Benchmark for C4H2BrIN2 (Pnma)

Volume. In the lab it is 16.75 Å³/atom (293 K, diffraction). Calculations give 15.69 Å³/atom with r²SCAN+rVV10.